First-principles data

| Formula | Space group | System | Functional | Result | observed |
|---|---|---|---|---|---|
| barium strontium titanium oxide Ba₂SrTi₃O₉ | Cm, no. 8 | +0.75% (001) biaxial strain | PBEsol | lattice constant a 5.664 Å; lattice constant b 16.94 Å; lattice constant c 3.927 Å; density 5.727 g/cm³; mean distance to the nearest neighbour 2.063 Å; shortest distance from Ba to its first shell of neighbours 2.753 Å | - |
| strontium hafnium tin oxide Sr₂HfSnO₆ | P4/m, no. 83 | -1% (001) biaxial strain | PBEsol | lattice constant a 5.638 Å; lattice constant c 4.164 Å; density 7.131 g/cm³; mean distance to the nearest neighbour 2.157 Å; shortest distance from Sr to its first shell of neighbours 2.599 Å; longest distance from Sr to its first shell of neighbours 2.819 Å | - |
| NaCl-type tin(II) sulfide | - | - | PBEsol | lattice constant a 5.731 Å; density 5.320 g/cm³; mean distance to the nearest neighbour 2.866 Å; shortest distance from S to its first shell of neighbours 2.866 Å; longest distance from S to its first shell of neighbours 2.866 Å | a = 5.8 Å (diffraction); SnS (herzenbergite, Pnma): density = 5.197 g/cm³ (calculated from X-ray cell) |
| cubic perovskite potassium magnesium trifluoride | Pm-3m, no. 221 | - | PBE | lattice constant a 4.046 Å; density 3.019 g/cm³; mean distance to the nearest neighbour 2.191 Å; shortest distance from Mg to its first shell of neighbours 2.023 Å; longest distance from Mg to its first shell of neighbours 2.023 Å | a = 3.973 Å (perovskite, cubic or pseudocubic perovskite cell), density = 3.188 g/cm³ (cubic perovskite, 293 K, X-ray density) |
| BiSbTe₃ | - | free-standing 2D crystal | PBE | lattice constant a 4.370 Å; mean distance to the nearest neighbour 3.081 Å; height between the outermost atoms 7.496 Å | - |
| strontium calcium fluoride SrCaF₄ | P4/mmm, no. 123 | - | PBE | lattice constant a 4.018 Å; lattice constant c 5.717 Å; density 3.664 g/cm³; mean distance to the nearest neighbour 2.440 Å | - |
| Ca5OSe4 | I4/mmm | at 2 GPa | PBEsol | lattice constant a 4.019 Å; lattice constant c 27.80 Å; density 3.935 g/cm³; mean distance to the nearest neighbour 2.651 Å; shortest distance from Se to its first shell of neighbours 2.698 Å; longest distance from Se to its first shell of neighbours 3.078 Å | - |
| potassium lanthanum vanadium oxide KLa₂VO₆ | C2/m, no. 12 | - | PBE+U | lattice constant a 12.67 Å; lattice constant b 5.728 Å; lattice constant c 8.838 Å; β of the conventional cell 105.7 ° | - |
| Mo₂SeTe₃ | P3m1, no. 156 | -1.2% (0001) biaxial strain | rev-vdW-DF2 | lattice constant a 3.434 Å; lattice constant c 13.88 Å; density 7.660 g/cm³; mean distance to the nearest neighbour 2.664 Å; shortest distance from Te to its first shell of neighbours 2.713 Å; longest distance from Te to its first shell of neighbours 2.724 Å | - |
| Ge₅C₇ | Cm, no. 8 | -2.25% (010) biaxial strain | r²SCAN | lattice constant a 13.16 Å; lattice constant b 2.879 Å; lattice constant c 7.637 Å; density 5.216 g/cm³; mean distance to the nearest neighbour 1.741 Å; shortest distance from C to its first shell of neighbours 1.336 Å | - |
| hafnium tin sulfide HfSnS₄ | P3m1, no. 156 | - | PBE+D3(BJ) | lattice constant a 3.635 Å; lattice constant c 11.67 Å; density 5.289 g/cm³; mean distance to the nearest neighbour 2.560 Å; shortest distance from Hf to its first shell of neighbours 2.547 Å; longest distance from Hf to its first shell of neighbours 2.548 Å | - |
| cadmium zinc oxide CdZn₂O₃ | Imm2, no. 44 | - | PBEsol | lattice constant a 3.312 Å; lattice constant b 10.04 Å; lattice constant c 4.741 Å; density 6.131 g/cm³; mean distance to the nearest neighbour 2.006 Å; shortest distance from Zn to its first shell of neighbours 1.964 Å | - |